Formula & Space group & Case & Functional & Remark & Result & experiment \\
\hline
CoVS$_3$ & #11 & (100) slab, 17.5 Å thick film & DFT (PBEsol) & doubtful: the average over energy may be far from the value at the Fermi level itself, and can even change the other way & density of states within about 0.2 eV of the Fermi level 0.598 states/eV per atom & - \\
Au$_6$In$_3$Sb$_2$ & #14 & - & PET-OMat-S (machine-learned potential) & - & volume 22.7 Å³ per atom & - \\
Y$_8$Ge$_5$Te & #82 & Ge-site Sb (site 1 of 2), 1 in every 10 substituted & r2SCAN+rVV10+SOC & - & density of states within about 0.4 eV of the Fermi level 0.706 states/eV per atom & - \\
ordered Ta$_{2.5}$Nb$_{1.5}$CN & #156 & neutral vacant Nb site (site 2 of 3), relative to the pure elements, supercell of 48 atoms & r2SCAN-L & doubtful: it includes the strain energy of another functional's geometry & formation energy 2.91 eV & - \\
Cs$_3$BP$_2$ & #15 & - & PET-OMat-S (machine-learned potential) & - & volume 38.3 Å³ per atom & volume 36.78 Å³/atom (diffraction) \\
CsLaSTe & R3m & (11-20) surface, 4.5 Å film & HSE06 hybrid DFT & - & calculated band gap 3.25 eV & - \\
Ba2SrS3 & Immm & - & HSEsol+SOC & - & calculated band gap 3.03 eV & - \\
Ba$_6$In$_4$O$_{10}$TeSe & #139 & - & HSE06 hybrid DFT & - & density 6.441 g/cm³; mean distance to the nearest neighbour 2.427 Å; lattice constant a 5.989 Å; lattice constant c 23.71 Å; mean distance from Se to its 22 nearest neighbours 3.922 Å; mean distance from Te to its 22 nearest neighbours 3.922 Å & - \\
fluorite-type PtSn$_2$ & - & Sn-site Mg, 1 in every 16 substituted & BEEF-vdW & doubtful & substitution energy -0.89 eV & - \\
CaFeCoC2 & I-4m2 & (100) surface, 5.1 Å film & DFT-LDA & - & calculated band gap 0.00 eV & - \\
CoPd$_2$ & #71 & (001) slab, 12.1 Å thick film & BEEF-vdW & - & work function 4.81 eV & - \\
ordered Hf$_{0.4}$Zr$_{0.6}$S$_{1.4}$Se$_{0.6}$ & #8 & sheet, 2-layer & rVV10 & - & ionization energy 6.05 eV & - \\
Mg2InSbN4 & Pmn21 & Na substituting for Mg, 1 in 16 & HISS & doubtful & calculated widest gap near the Fermi level 2.163 eV & - \\
α-Sn & - & substitutional Nb atom, 12.5% Nb doping & PBEsol+DMFT & - & largest lasting moment of a d shell in the paramagnet 0.889 μB; largest instantaneous moment of a d shell 2.027 μB & - \\
B$_3$PAsSb & #8 & - & HISS+SOC & - & calculated band gap 1.54 eV & - \\
TiNb$_2$CN$_2$ & #139 & - & DFT (PBEsol) & - & bulk modulus 296 GPa & - \\
SrMgZnGe2 & I-4m2 & (100) surface, 6.6 Å film & AM05 & - & calculated band gap 0.00 eV & - \\
cubic SnO$_2$ & #205 & Sn-site Ni, 1 in every 16 substituted & DD-RSH-CAM & - & calculated widest gap near the Fermi level 3.887 eV; calculated gap between filled and empty levels 3.887 eV & undoped SnO2 (P42/mnm): band gap 3.6 eV (bulk) \\
ThCu$_2$P$_2$ & #164 & (11$\bar{2}$0) slab, 5.9 Å thick film & r2SCAN meta-GGA & - & electron affinity 3.50 eV & - \\
NaPd3Si2 & Imm2 & neutral Si vacancy (site 2 of 2), 36-atom cell, from the pure elements & r2SCAN meta-GGA & - & formation energy 2.08 eV & - \\
ordered GaTe$_{0.5}$S$_{0.5}$ & #12 & - & PET-OMAD-S+D3(BJ) (machine-learned potential) & - & shear modulus (Hill average) 20.25 GPa; Young's modulus (Hill average) 51.16 GPa; Poisson's ratio (Hill average) 0.263 & - \\
TiV2Ru & F-43m & - & r2SCAN+SOC & - & density of states within about 0.2 eV of the Fermi level 1.143 states/eV per atom; mean Fermi velocity 3.739 10⁵ m/s & - \\
VH$_4$O$_2$Cl$_2$ & #12 & - & HSE06 hybrid DFT & not the ground state & calculated widest gap near the Fermi level 3.834 eV; calculated gap between filled and empty levels 3.834 eV; largest spin moment on one atom 2.423 μB & - \\
MgRh2Si & Cmcm & (001) surface, 17.5 Å film & HISS & - & density of states within about 0.2 eV of the Fermi level 0.308 states/eV per atom & - \\
LaZn$_2$As$_2$ & #164 & (11$\bar{2}$0) slab, 8.5 Å thick film & HSE06 hybrid DFT & - & density of states within about 0.2 eV of the Fermi level 0.417 states/eV per atom & - \\
ScHfRuNi & F-43m & Co substituting for Ru, 1 in 8 & DFT (PBEsol) & - & substitution energy 0.61 eV & - \\
Sc$_5$AuAl$_4$ & #123 & (110) slab, 9.5 Å thick film & BEEF-vdW & - & density of states within about 0.2 eV of the Fermi level 0.821 states/eV per atom & - \\
SrScPd2Al & I-4m2 & Ga substituting for Al, 1 in 5 & r2SCAN+SOC & doubtful: it includes the strain energy of another functional's geometry & substitution energy -0.04 eV & - \\
GeCSi$_6$ & #35 & - & PET-MAD-S 1.6 (machine-learned potential) & doubtful: the cell and its end members may not have kept one structure & energy of mixing from GeSi3 and CSi3 in the Cmme structure -82.64 meV/atom & - \\
AgTlO$_2$ & #166 & (11$\bar{2}$0) slab, 6.9 Å thick film & DFT (PBEsol) & - & surface energy 0.56 J/m² & - \\
YScAgCu & #99 & - & mTASK & - & density of states within about 0.2 eV of the Fermi level 0.580 states/eV per atom; mean Fermi velocity 4.793 10⁵ m/s & - \\
InSnBr$_3$ & #161 & (11$\bar{2}$0) slab, 15.9 Å thick film & HISS & - & electron affinity 3.34 eV & - \\